At the GGA-PBE level, a sheet of HfSe₂Te₂Ti (uniaxially strained in-plane by +1.2%, normal to a shortest lattice vector) shows a lateral strain ε_lat (in-plane) of -0.405 %.

At the GGA-PBEsol level, ordered In₀.₅Al₀.₅N in P3m1 shows a volume per atom of 13 Å^3/atom.

According to SevenNet-l3i5 (machine-learned potential), Hf₂NbO₈Zr in Amm2 has a volume per atom of 11 Å^3/atom.

At the r²SCAN level, ordered AlP₀.₅As₀.₅ in R3m (-0.5% (0001) biaxial strain) shows an E(ε) − E(0) of 0.665 meV atom⁻¹ and a mean in-plane stress σ_∥ (positive = tensile) of -0.938 GPa.

According to GGA-PBE, CuNi₃ in I4/mmm (uniaxially strained by +3% along [110], zero transverse strain) has an average nearest-neighbor distance of 2.509 Å, a shortest bond length from Ni to its first coordination sphere of 2.509 Å and a distance from Ni to its farthest first-shell neighbor of 2.584 Å.

According to LDA, Si2N2O in Cmc21 (+2.4% uniaxial strain along [100]) has a distance from Si to its farthest first-shell neighbor of 1.730 Å and a strain averaged over the two transverse directions of -0.565 %.

According to GGA-PBE, LaNbS4 in I-4m2 (at 3 GPa) has a volume per atom of 27 Å^3/atom.

In experiments on unstrained Si3N4 (P63/m), the volume is 10.40 Å³/atom (295 K, diffraction). According to GFN1-xTB (tight binding), willemite-II Si3N4 in I-43d (-1.5% biaxial strain in the (110) plane) has a volume per atom of 10 Å^3/atom.

At the MACE-MPA-0 (machine-learned potential) level, potassium hexafluorocobaltate(III) in Fm3̄m (+4.5% (001) biaxial strain) shows a volume per atom of 19 Å^3/atom.

At the GGA-PBE level, AlIn₂P₃ in P3m1 (biaxially strained by +2% in the (112̄0) plane, cell otherwise fixed) shows an E(ε) − E(0) of 9.293 meV atom⁻¹ and a mean in-plane stress σ_∥ (positive = tensile) of 2.936 GPa.

At the PBE+D3(BJ) level, MgO₂Sn in P4mm (remark: doubtful) shows a direction-averaged hole mass m_h (harmonic mean) of 1.688 m_e.

According to GGA-PBE, NbTi₅ in Pmmm (+1.2% (010) biaxial strain) has a lattice parameter a of 2.984 Å, a unit cell dimension b of 3.879 Å, a c lattice constant of 9.064 Å, a density ρ of 5.258 g/cm^3, an average nearest-neighbor distance of 2.867 Å and a shortest bond length from Ti to its first coordination sphere of 2.844 Å.

According to r²SCAN, CaGaLi in P6̄m2 (biaxially strained by -2.4% in the (0001) plane, cell otherwise fixed) (remark: doubtful) has an E(ε) − E(0) of 8.064 meV atom⁻¹.

Experiment gives K3Sb (hexagonal, P63/mmc) a band gap of 1.1 eV (n-type photocathode). According to HSE, hexagonal potassium antimonide (at 1.5 GPa) has a calculated E_g (direct) of 1.161 eV.

As measured, unstrained ZnS (cubic, F-43m) has an electronic permittivity of 5.1 (298 K). At the GGA-PBE level, 4H-zinc sulfide (+1.2% (0001) biaxial strain) shows a frequency of the lowest Γ-point optical mode (negative values denote imaginary frequencies) of 52.35 1/cm and an ε_∞ (isotropic average) of 5.901.

According to MACE-MPA-0 (machine-learned potential), As₃Ga₃In₂P₂ in Cm (+0.5% (010) biaxial strain) has an E(ε) − E(0) of 0.482 meV atom⁻¹ and a mean in-plane stress σ_∥ (positive = tensile) of 0.620 GPa.